HfTi2SiO8 in Pmmm, #47, 5 GPa by LAK => average electron effective mass 1.10 mₑ
Ta2Al3C4 in P63/mmc, #194 by DFT (PBEsol) => atomic volume 11.1 Å³/atom
BiSbSe2Te, two-dimensional structure, biaxial in-plane strain ε = -2% by SCAN => EA 4.61 eV
IrMoO5 in Amm2, #38, biaxially strained by +3% in the (001) plane by DFT (PBE) => D(E) averaged from about 0.2 eV below to about 0.2 eV above E_F 0.344 states/eV per atom, strain energy per atom 34.73 meV/atom, average in-plane stress (σ_xx + σ_yy)/2 (tensile > 0) 13.31 GPa
BeLu2P2S in P-6m2, #187 by rSCAN (remark: doubtful: it includes the strain energy of another functional's geometry) => heat of formation -1.21 eV atom⁻¹
FeZn2F6 in P42/mnm by r2SCAN meta-GGA => largest atomic spin magnetic moment 3.710 μ_B
SnPbGe2Si16 in Pm, #6, biaxially strained by +1.5% in the (001) plane by GFN1-xTB (tight binding) => atomic volume 23.9 Å³/atom
BVCGe in R3m, #160 by DFT-LDA => atomic volume 11.4 Å³/atom
NaBiO2 in R-3m, #166 by DFT (PBE) => atomic volume 15.6 Å³/atom [experiment: NaBiO2 (C2/c): volume = 15.60 Å³/atom (diffraction)]
MgZn2Se3 in P3m1 by DFT (PBEsol) => Debye temperature from elastic wave velocities 255.6 K
SrMg2SnH8 in P-3m1, #164 by PET-OMat-S (machine-learned potential) => atomic volume 16.6 Å³/atom
TiTaNbCo9 in P4mm by MACE-MPA-0 (machine-learned potential) => Hill shear modulus 102.5 GPa, Young's modulus (Voigt–Reuss–Hill average) 265.6 GPa, C11 308.0 GPa, C12 171.9 GPa, C13 174.7 GPa, C33 289.1 GPa
GeSi3O8 in C2, #5, biaxially strained by +0.5% in the (001) plane by GLLB-SC => harmonic mean of the directional hole effective masses 2.927 mₑ
LuFe6Ge3Si3 in P-6m2, #187, spin-polarized, FM by AM05 => magnetization M 0.51 μB/atom
Hf4N3 in I4/mmm, #139, biaxially strained by -1% in the (001) plane by r2SCAN meta-GGA => calculated E_gap 0.00 eV
MgRuP2 in R3m, #160 by PET-MAD-S 1.6 (machine-learned potential) (remark: without LO-TO splitting) => ω_max(Γ) 437 cm-1
B20 CoSi in P213 by GFN1-xTB (tight binding) => atomic volume 11.5 Å³/atom
CrVO4 in Cmmm, #65 by DFT (PBEsol) => magnetization M 0.49 μB/atom
ZnGeN2 in R3m, #160 by PET-OMat-S (machine-learned potential) => heat of formation -0.07 eV atom⁻¹
ScAlN2 in R-3m, #166, biaxially strained by -0.5% in the (10-10) plane by DFT (PBE) (remark: doubtful: it includes the strain energy of another functional's geometry) => strain energy per atom 3.738 meV/atom
rutile SnO2 by DFT (PBEsol) => Hill shear modulus 89.47 GPa, Young's modulus (Voigt–Reuss–Hill average) 232.6 GPa, C11 233.1 GPa, C12 164.2 GPa, C13 144.7 GPa [experiment: shear modulus = 98 GPa (polycrystal, 293 K), Young's modulus = 263 GPa (298 K), C11 = 262 GPa (single crystal, ultrasonic pulse superposition), C12 = 177.2 GPa (cassiterite (rutile structure), 298 K), C13 = 155.5 GPa (single crystal)]
K2CdSiSe4 in I-4, #82 by PET-OMAD-S (machine-learned potential) => atomic volume 29.2 Å³/atom
NbMoN2 in P-3m1, #164, -4.5% [0001] uniaxial strain by DFT (PBEsol) => atomic volume 10.0 Å³/atom
PbCrO3 in Pm-3m, #221, same cell size and shape as PbVO3 by optB88-vdW => D(E) averaged from about 0.2 eV below to about 0.2 eV above E_F 0.616 states/eV per atom, spin polarization near the Fermi level 99.98 %, largest atomic spin magnetic moment 1.977 μ_B [experiment: unstrained PbCrO3 (cubic perovskite, Pm-3m): ordered moment = 2.1 μB (for Cr)]
GeSb2Se4 in R3m by HSE06 hybrid DFT (remark: doubtful: the step to a band edge, which was taken from another method's bands, may not hold here) => calculated E_g^dir 0.164 eV
SrCaTa2O6 in I-42m, on the lattice of SrCaRu2O6 by DFT (PBEsol) => average nearest-neighbor distance 2.067 Å, average distance from the Ta site to its 6 nearest neighbors 1.972 Å
WMo2Si6 in C222, #21, biaxially strained by -0.5% in the (010) plane by DFT (PBEsol) => atomic volume 13.2 Å³/atom
MgZnO2 in Cm, #8, 3 GPa by rigid-ion Morse (force field) => atomic volume 11.6 Å³/atom
Li2Br3 in R-3c, #167, 8 GPa by DFT-LDA => D(E) averaged from about 0.2 eV below to about 0.2 eV above E_F 0.858 states/eV per atom
Sn3GeTe3Se in R3m, -1% biaxial strain in the (0001) plane by PET-OMat-S (machine-learned potential) => atomic volume 31.4 Å³/atom
GePb3 in P-4m2, #115, 3 GPa by DFT (PBE) => calculated E_gap 0.00 eV
W2Mo3N5 in P-6m2, #187, biaxially strained by -0.8% in the (0001) plane by PET-MAD-S 1.6 (machine-learned potential) => atomic volume 10.0 Å³/atom